DFT results

Sn$_4$BiTe$_5$ (I4/m, tetragonal) by PBEsol → formation energy from the elements -0.23 eV per atom
Ba2Au3CuAs4 (C222), P substituting for As (site 3 of 3), 1 in 12 by PBEsol → unit cell dimension a 6.458 Å, lattice parameter b 6.463 Å, c-axis lattice parameter 10.36 Å, ⟨d⟩ from the doped site to its 5 NNs 2.452 Å, change in cell volume per atom -0.705 %
CdTe (Pnma, orthorhombic) by r2SCAN → volume 34.9 Å³ per atom [experiment: CdTe (F-43m): volume = 34.01 Å³/atom (diffraction)]
Au$_4$Ag$_5$ (I4/mmm, tetragonal) by MACE-MPA-0 (machine-learned potential) → volume 18.0 Å³ per atom
(110)-oriented Y$_2$SbTe surface (P4/mmm, tetragonal), slab thickness = 18.3 Å by HSE06 (remark: doubtful: it includes the strain energy of another functional's geometry) → surface formation energy 0.47 J/m^2
Ca$_2$Pt$_6$Si$_3$ (P31m, trigonal) by r2SCAN → unit cell dimension a 7.314 Å, c-axis lattice parameter 4.168 Å
Pd$_6$SnTe$_2$ (Cm, monoclinic) by r2SCAN+SOC → density of states within about 0.4 eV of the Fermi energy 0.438 states/eV per atom
Na$_3$Bi (P$\bar{3}$c1, trigonal), germanium dopant on a bismuth site, 1 of 6 replaced by PBEsol → energy of substitution 1.79 eV
(100)-oriented CsAc$_2$F$_7$ surface (Cmmm, orthorhombic), slab thickness = 15.5 Å by r2SCAN → surface formation energy 0.39 J/m^2
(110)-oriented Ni$_3$CuAl$_2$ surface (P4/mmm, tetragonal), slab thickness = 4.1 Å by PBEsol+DMFT → largest local d moment surviving at long times in the paramagnet 0.055 μ_B, largest equal-time local magnetic moment of any d shell 0.961 μ_B, ratio of the quasiparticle effective mass to the band mass 1.261
Cu$_4$Mg$_2$SiGeSe$_7$S (Pm, monoclinic) by LDA → hole effective mass (harmonic mean over directions) 0.278 m_0
(100)-oriented YScCr$_2$O$_8$ surface (I$\bar{4}$m2, tetragonal), slab thickness = 6.9 Å by r2SCAN → mean NN distance 1.765 Å, slab thickness d between the centres of the outermost atoms 6.155 Å, shortest interatomic distance 1.622 Å
TiMnPtAl (F$\bar{4}$3m, cubic) by r2SCAN → unit cell dimension a 6.014 Å, mass per unit volume 9.918 g/cc, mean NN distance 2.604 Å, shortest interatomic distance 2.604 Å
Nb4VC2N3 (P3m1), neutral Nb vacancy (site 4 of 4), 40-atom cell, from the pure elements by r2SCAN → E$_f$ 3.85 eV
Sc$_4$IrPt$_2$Zn (R$\bar{3}$m, rhombohedral) by r2SCAN+SOC → density of states within about 0.4 eV of the Fermi energy 0.484 states/eV per atom
Mg$_3$CdZn$_3$O$_7$ (Cm, monoclinic), neutral oxygen monovacancy (site 1 of 7), 28-atom supercell by HISS → computed width of the largest electronic gap close to E$_F$ 3.020 eV, computed energy of the lowest unoccupied state relative to the highest occupied state 3.020 eV
NaCNS (Pnma, orthorhombic) by r2SCAN → formation energy from the elements -0.48 eV per atom [experiment: formation enthalpy = -41.73 kcal/mol (thiocyanate, 298 K)]
(110)-oriented Cu$_2$In$_2$Sb surface (C2/m, monoclinic), slab thickness = 10.5 Å by LDA (remark: doubtful: it includes the strain energy of another functional's geometry) → surface formation energy 0.42 J/m^2
(001)-oriented V$_2$Pd$_5$ surface (C2/c, monoclinic), slab thickness = 7.0 Å by HSE06 → magnetic moment 0.61 μB/atom
Zr$_6$SeS$_3$ (Amm2, orthorhombic) by PBEsol → formation energy from the elements -1.28 eV per atom
In$_3$Al$_5$P$_8$ (R3m, rhombohedral), neutral interstitial aluminum, 48-atom supercell by PBEsol (remark: doubtful) → net spin magnetization integrated over the cell 0.087 μ_B, maximum spin magnetic moment on a single atom 0.002 μ_B
Ca$_3$Ru$_4$Ga$_4$ (I$\bar{4}$3m, cubic) by optB88-vdW → density of states within about 0.4 eV of the Fermi energy 0.597 states/eV per atom
Zr$_3$TiN$_4$ (P$\bar{1}$, triclinic), carbon dopant on a nitrogen site (next to 1 Ti and 5 Zr), 1 of 16 replaced by r2SCAN → unit cell dimension a 3.198 Å, lattice parameter b 5.526 Å, c-axis lattice parameter 5.538 Å, ⟨d⟩ from the doped site to its 6 NNs 2.243 Å, change in cell volume per atom 0.530 %
Hf$_3$ZrC$_2$N$_2$ (R3m, rhombohedral) by HSE06 → density of states within about 0.4 eV of the Fermi energy 0.191 states/eV per atom